DFT results

formula  space group  system  experiment  theory  calculated energy band gap [eV]
AlO₃Sc  R3c, No. 161  -  -  SCAN  5.3
MgTe  F-43m, No. 216  -1% uniaxial strain along [001]  unstrained MgTe (F-43m): band gap = 3.6 eV  GW (G0W0 from r2SCAN)  4.0
CO₈Ti₃  P1, No. 1  -  -  HISS  5.9
CdSiP2  I-42d  +1% biaxial strain in the (100) plane  CdSiP2 (chalcopyrite, I-42d): band gap = 2.21 eV (300 K, pseudodirect, undoped)  HSE06  2.1
Ta3W2Mo  P4/mmm  -  -  HSE06  0.0
delafossite CuInO₂  R-3m, No. 166  -  -  r²SCAN  0.7
AlGaIn₂P₄  P3m1, No. 156  at 8 GPa  Al0.25Ga0.25In0.5P (alloy, F-43m) at ambient pressure: band gap = 2.25 eV (disordered alloy, at direct-indirect crossover composition)  HSE06  1.8
GePt₂SiZr₂  R3m, No. 160  -  -  HSE06  1.7
Ca2AgPt3  R-3m  -  -  HSE06  0.0
Ba₆S₃Se₅Zr  Fmm2, No. 42  -  -  CAM-B3LYP  5.6
CaI₆Th  C2/m, No. 12  -  -  DD-r2SCANH+SOC  4.3
MoSi₂Zr  P2₁/m, No. 11  on the lattice of ZrTiSi2  -  HISS  0.0